Computed values

| crystal | space group | system | experiment | method | result |
|---|---|---|---|---|---|
| β-Sr2SiO4 | P21/c | temperature: 300 | - | DFT-HSE06 | κ_ph at room temperature along the most thermally conductive direction, from the BTE at the HSE06 level 2.06 W m-1 K-1; HSE06-BTE average κ_lat at room temperature with no isotope scattering 1.68 W m-1 K-1; fractional four-phonon scattering rate Γ_4/Γ_tot of heat-carrying phonons at room temperature from the HSE06 Boltzmann transport equation (BTE) 12.1 %; κ-weighted median phonon MFP (HSE06, BTE, 300 K) 12.9 nm; lattice thermal conductivity κ_a at room temperature (Boltzmann transport, HSE06 hybrid functional) 1.52 W m-1 K-1; HSE06 phonon thermal conductivity in the b direction at room temperature from Boltzmann transport theory 2.06 W m-1 K-1 |
| ZnMg2S3 | Cc | - | - | DFT-HSE06 | κ_ph at room temperature along the most thermally conductive direction, from the BTE at the HSE06 level 13.92 W m-1 K-1 |
| chalcopyrite copper gallium telluride | - | temperature: 300 | thermal conductivity = 8 W/(m K) (polycrystal, 295 K, laser flash with Dulong-Petit heat capacity) | DFT-HSE06 | κ_ph at room temperature along the most thermally conductive direction, from the BTE at the HSE06 level 10.27 W m-1 K-1; HSE06-BTE average κ_lat at room temperature with no isotope scattering 10.10 W m-1 K-1; fractional four-phonon scattering rate Γ_4/Γ_tot of heat-carrying phonons at room temperature from the HSE06 Boltzmann transport equation (BTE) 15.0 %; κ-weighted median phonon MFP (HSE06, BTE, 300 K) 159.3 nm; lattice thermal conductivity κ_a at room temperature (Boltzmann transport, HSE06 hybrid functional) 9.75 W m-1 K-1; HSE06 phonon thermal conductivity in the b direction at room temperature from Boltzmann transport theory 9.75 W m-1 K-1 |
| ZnTiF6 (zinc hexafluorotitanate) | R-3 | - | - | DFT-HSE06 | κ_ph at room temperature along the most thermally conductive direction, from the BTE at the HSE06 level 2.21 W m-1 K-1 |
| Sr2PbO4-type cadmium stannate | - | - | - | DFT-HSE06 | κ_ph at room temperature along the most thermally conductive direction, from the BTE at the HSE06 level 8.07 W m-1 K-1 |
| SnMgP2 | I-42d | temperature: 300 | - | DFT-HSE06 | κ_ph at room temperature along the most thermally conductive direction, from the BTE at the HSE06 level 22.43 W m-1 K-1; HSE06-BTE average κ_lat at room temperature with no isotope scattering 21.48 W m-1 K-1; fractional four-phonon scattering rate Γ_4/Γ_tot of heat-carrying phonons at room temperature from the HSE06 Boltzmann transport equation (BTE) 7.6 %; κ-weighted median phonon MFP (HSE06, BTE, 300 K) 263.2 nm; lattice thermal conductivity κ_a at room temperature (Boltzmann transport, HSE06 hybrid functional) 19.15 W m-1 K-1; HSE06 phonon thermal conductivity in the b direction at room temperature from Boltzmann transport theory 19.15 W m-1 K-1 |
| M-Ta3LiO8 | - | - | - | DFT-HSE06 | κ_ph at room temperature along the most thermally conductive direction, from the BTE at the HSE06 level 3.41 W m-1 K-1 |
| HT-clinoenstatite magnesium metasilicate | - | temperature: 300 | MgSiO3 (enstatite, Pbca): thermal conductivity = 4.34 W/(m K) (293 K) | DFT-HSE06 | κ_ph at room temperature along the most thermally conductive direction, from the BTE at the HSE06 level 10.88 W m-1 K-1; HSE06-BTE average κ_lat at room temperature with no isotope scattering 7.55 W m-1 K-1; fractional four-phonon scattering rate Γ_4/Γ_tot of heat-carrying phonons at room temperature from the HSE06 Boltzmann transport equation (BTE) 8.8 %; κ-weighted median phonon MFP (HSE06, BTE, 300 K) 31.8 nm; lattice thermal conductivity κ_a at room temperature (Boltzmann transport, HSE06 hybrid functional) 6.08 W m-1 K-1; HSE06 phonon thermal conductivity in the b direction at room temperature from Boltzmann transport theory 5.54 W m-1 K-1 |